Computed values

Task: estimate the r2SCAN meta-GGA result for Pd<sub>2</sub>GeSi (Cm) (using the Ni<sub>2</sub>GeSi cell parameters).
Answer: electronic density of states near the Fermi level (within about 0.4 eV) 0.191 states/eV per atom

Task: estimate the BLYP result for HgSnPb$_{2}$Te$_{4}$ (P4mm) (remark: doubtful).
Answer: electronic density of states near the Fermi level (within about 0.4 eV) 0.249 states/eV per atom

Q: What does GFN1-xTB (tight binding) give for TaMo<sub>3</sub>S<sub>6</sub>Se<sub>2</sub> (Imm2) (+2% [100] uniaxial strain)?
A: The electronic density of states near the Fermi level (within about 0.4 eV) is 0.355 states/eV per atom.

Q: What does PBEsol+U give for SrY (Cmmm) (remark: doubtful)?
A: The electronic density of states near the Fermi level (within about 0.4 eV) is 1.661 states/eV per atom.

Q: What does optB88-vdW give for Hf<sub>3</sub>Zr<sub>5</sub>N<sub>8</sub> (P-6m2) (P-6m2 configuration, 12% heteroatomic pairs)?
A: The electronic density of states near the Fermi level (within about 0.4 eV) is 0.263 states/eV per atom.

Task: estimate the DFT (PBE) result for CsRbOs<sub>4</sub>O<sub>12</sub> (I-4m2).
Answer: electronic density of states near the Fermi level (within about 0.4 eV) 0.549 states/eV per atom

Task: estimate the PBE+U result for Mn3SnN (P-4m2).
Answer: electronic density of states near the Fermi level (within about 0.4 eV) 0.424 states/eV per atom and largest single-site spin moment (m<sub>max</sub>) 3.859 Bohr magnetons
In the lab, Mn3SnN (Pm-3m) shows an ordered moment of 2.5 μB (powder, for Mn, 250 K, neutron diffraction).

Task: estimate the vdW-DF-cx result for In<sub>4</sub>B<sub>2</sub>P<sub>3</sub>Sb<sub>2</sub>As (Cm).
Answer: electronic density of states near the Fermi level (within about 0.4 eV) 0.300 states/eV per atom